Computed values

| crystal | space group | functional | result | experiment |
|---|---|---|---|---|
| BaRa₃Pd₂O₆ | C2 | GAM | DOS within ~0.4 eV of E_F 0.312 states/eV per atom | - |
| PdCu | R3̄m | AM05 | DOS within ~0.4 eV of E_F 1.129 states/eV per atom | - |
| Hf₂TiZr₆Ag₃ | Cmmm | MS-PBEl | DOS within ~0.4 eV of E_F 0.853 states/eV per atom | - |
| ZrPt₂Ni | P4/mmm | GGA-PBEsol | DOS within ~0.4 eV of E_F 0.391 states/eV per atom; highest phonon frequency at q = 0 for the cell used in the calculation 223.8 1/cm | - |
| ordered Hf₀.₅Zr₁.₅Pd | P4mm | GGA-PBEsol | DOS within ~0.4 eV of E_F 0.706 states/eV per atom | - |
| ordered Fe₄CoSn₀.₅Si₀.₅ | I4/mmm | DFT-LDA | DOS within ~0.4 eV of E_F 1.018 states/eV per atom; spin polarization near the Fermi level -26.83 %; maximum spin magnetic moment on a single atom 2.627 μB | - |
| LaRuSi₃ | Fmm2 | HISS | DOS within ~0.4 eV of E_F 0.289 states/eV per atom | - |
| Mg₂Pd₃Sb | C2/m | optB88-vdW | DOS within ~0.4 eV of E_F 0.347 states/eV per atom | - |
| body-centered cubic Li | - | SCAN | DOS within ~0.4 eV of E_F 0.455 states/eV per atom | - |
| In₃Al₃P₅Sb | P3m1 | DFT-LDA | DOS within ~0.4 eV of E_F 0.092 states/eV per atom | - |
| Sc₂PSe | C2/m | DFT-LDA | DOS within ~0.4 eV of E_F 0.364 states/eV per atom | - |
| FeS | P4/nmm | rVV10 | DOS within ~0.4 eV of E_F 0.718 states/eV per atom | - |
| delta-YH₂ | Fm3̄m | r²SCAN | DOS within ~0.4 eV of E_F 0.215 states/eV per atom; Drude ħω_p (rms average over x, y and z) 4.741 eV; product of resistivity and electron mean free path, averaged over directions 15.10 10⁻¹⁶ Ω m² | YH2 (Fm-3m): plasma energy = 4.45 eV (film, ellipsometry) |
| IrPt₂ | C2/m | r²SCAN | DOS within ~0.4 eV of E_F 1.402 states/eV per atom | - |
| MnWB4 | Immm | vdW-DF-C09 | DOS within ~0.4 eV of E_F 0.498 states/eV per atom; spin polarization near the Fermi level 13.28 %; maximum spin magnetic moment on a single atom 2.741 μB | - |
| TaNiCo₄ | F4̄3m | r²SCAN+rVV10 | DOS within ~0.4 eV of E_F 1.074 states/eV per atom; spin polarization near the Fermi level -59.48 %; maximum spin magnetic moment on a single atom 1.730 μB | - |
| Pd₄AuIn | P1̄ | LAK | DOS within ~0.4 eV of E_F 0.468 states/eV per atom | - |
| Ag₄Al | I4/m | HSE | DOS within ~0.4 eV of E_F 0.253 states/eV per atom | - |
| ZrScRh₁₀ | C2/m | LDA (VWN) | DOS within ~0.4 eV of E_F 1.155 states/eV per atom | - |
| Hf₁₀PbSi | C2/m | GGA-PBEsol | DOS within ~0.4 eV of E_F 0.985 states/eV per atom; polycrystalline shear modulus in the Voigt-Reuss-Hill approximation 47.24 GPa; isotropic Young's modulus in the Voigt–Reuss–Hill (VRH) scheme 124.3 GPa; ν (Hill average) 0.316; v_L (polycrystal) 3.612 km/s; transverse acoustic velocity v_T in polycrystalline form 1.873 km/s | - |
| Ga₆Sb₃Se₂S | C2/m | SG4 | DOS within ~0.4 eV of E_F 0.374 states/eV per atom | - |
| Ta3C2Si | P63/mmc | GGA-PBEsol | DOS within ~0.4 eV of E_F 0.440 states/eV per atom | - |
| Rh₄Cu | I4/m | DFT-LDA | DOS within ~0.4 eV of E_F 1.227 states/eV per atom | - |
| Sc₃Zr₃Ru₃CuPt₂ | Imm2 | HSE | DOS within ~0.4 eV of E_F 0.369 states/eV per atom; mixing energy relative to ScZrRuPt and ScZrRuCu in the F4̄3m structure -28.27 meV atom⁻¹ | - |